According to r²SCAN, beta-gallium oxide (ε_biax = +1.2% in the (100) plane) has a cell volume per atom of 11 A^3/atom. Experiment gives unstrained Ga2O3 (C2/m) a volume of 10.44 Å³/atom (273 K, diffraction).